Simulation summary

| Formula | Space group | Method | Result | measured |
|---|---|---|---|---|
| orthorhombic La2TiO5 (lanthanum titanium oxide) | No. 62 | r2SCAN+U | volume 16 Å³/atom | volume = 15.32 Å³/atom (diffraction) |
| tetragonal intermetallic Mn4Ir3Ga | No. 119 | r2SCAN | net magnetic moment 0.0 μB/atom | - |
| tetragonal BeGa2Te2 (beryllium gallium telluride) | No. 141 | r2SCAN | volume 26 Å³/atom | - |
| FePd6Ag | Fm-3m | r2SCAN | shear modulus 54 GPa; Young's modulus 146 GPa | - |